SCAN gives beta-copper(I) antimonide a D(E) averaged from about 0.2 eV below to about 0.2 eV above EF of 0.281 states/eV per atom and a Fermi velocity averaged over the Fermi surface of 6.407 10⁵ m/s.
EAM (force field) gives PtAlCu2 in I-4m2 a lowest zone-center optical phonon frequency (negative if imaginary) of 128.6 cm^-1.
DFT (PBEsol) gives hcp elemental magnesium (biaxial ε∥ = +1%, (0001) plane) a c-axis resistivity scaling figure of merit (ρ0λ) of 8.949 10⁻¹⁶ Ω m², a strain energy of 1.221 meV atom⁻¹ and an average in-plane normal stress (+ tensile, − compressive) of 0.798 GPa.
When LiPd2Si (Fm-3m) is measured, the Debye temperature is 230 K (polycrystal, calorimetric, T³ term of the low-temperature heat capacity). DFT (PBEsol) gives LiPd2Si in Fm-3m an elastic constant C44 of 83.94 GPa, a Poisson's ratio νH in the Hill approximation of 0.366, a polycrystalline longitudinal sound velocity of 5.228 km s⁻¹, a transverse acoustic velocity vT in polycrystalline form of 2.400 km s⁻¹ and a Debye temperature from elastic wave velocities of 345.4 K.
Experiment gives Mo (Im-3m) a plasma energy of 7.46 eV (by Drude fit to optical constants). Experiment gives Mo (Im-3m) a product of resistivity and mean free path of 6.2 10⁻¹⁶ Ω m² (film, 295 K, by Fuchs' model, Fuchs-Sondheimer fit of resistivity against thickness). DFT (PBE) gives molybdenum a D(E) averaged from about 0.2 eV below to about 0.2 eV above EF of 0.622 states/eV per atom, a Fermi velocity averaged over the Fermi surface of 8.047 10⁵ m/s, an orientationally averaged unscreened plasma frequency of 8.844 eV and a directionally averaged resistivity–mean free path product of 5.848 10⁻¹⁶ Ω m².
In experiments on unstrained BN (phase not stated), the band gap is 6.4 eV (300 K, indirect). SCAN gives w-boron nitride in P6_3mc (sheared by +0.75% between the [11-20] and [0001] axes) a theoretical Eg of 5.73 eV.
DFT (PBEsol) predicts that zinc metagermanate in R-3c (remark: doubtful) has a theoretical direct band gap of 1.286 eV.
Experimentally, unstrained Ca (fcc, Fm-3m) has a resistivity of 3.6 μΩ cm (295 K) and a resistivity of 3.43 μΩ cm (273 K). DFT (PBEsol) predicts that fcc Ca in Fm-3m (-1% biaxial strain in the (111) plane) has a phonon-induced electrical resistivity parallel to the basal plane at room temperature of 10.31 micro-ohm cm, a c-axis electron-phonon resistivity at room temperature of 10.38 micro-ohm cm and a mean free path of electrons at room temperature of 15.45 nm.
r2SCAN meta-GGA predicts that HfTi2N3 in I4/mmm has a formation energy of -1.91 eV atom⁻¹.
Experiment gives Sr2ZnN2 (I4/mmm) a volume of 19.24 Å³/atom (diffraction). PET-OMat-S (machine-learned potential) gives Sr2ZnN2 in I4/mmm a V/N of 19.5 Å³/atom.
TPSS predicts that MoAlB MAB phase in Cmcm has a D(E) averaged from about 0.2 eV below to about 0.2 eV above EF of 0.230 states/eV per atom.
PET-OMAD-S (machine-learned potential) predicts that WSiAs in P4/nmm (remark: without LO-TO splitting) has a highest optical phonon frequency at Γ of 458 cm^-1.
In the lab, NaCl (rock-salt, Fm-3m) at ambient pressure shows a band gap of 8.5 eV (approximate). PBE+D3(BJ) predicts that common salt (under an applied pressure of 2 GPa) has a theoretical direct band gap of 5.572 eV.
When RuAs2 (Pnnm) at ambient pressure is measured, the band gap is 0.69 eV (powder, temperature-dependent resistivity). HSE06@PBE predicts that marcasite-type ruthenium diarsenide (under an applied pressure of 4 GPa) has a theoretical Eg of 0.93 eV.
DFT (PBEsol) gives NiBiSe in P213 (on the lattice of PtBiSe) an average nearest-neighbour interatomic distance of 2.638 Å and an average of the 6 shortest interatomic distances from the Ni site of 2.672 Å.
r2SCAN meta-GGA gives NaCl-type yttrium monoarsenide (biaxial ε∥ = -3%, (001) plane) (remark: doubtful) an electron-phonon resistivity at 300 K of 24.9 micro-ohm cm.